DFT results

crystal & symmetry & functional & remark & result & experimental value \\
\hline
CaAuPdGe$_{2}$ & I$\bar{4}$m2, tetragonal & DFT-HSE06 & - & lowest optical phonon at the zone centre (negative if imaginary) 31.07 cm⁻¹ & - \\
RuRhPt$_{2}$Al$_{4}$ & P4mm, tetragonal & SOGGA11 & - & formation energy -0.97 eV/atom & - \\
InHfF$_{5}$ & Imm2, orthorhombic & SevenNet-0 (machine-learned potential) & doubtful & formation energy -3.18 eV/atom & - \\
niobium(II) sulfide & P$\bar{6}$m2, hexagonal & GAM & - & volume 15.3 Å³/atom & volume 15.55 Å³/atom (diffraction) \\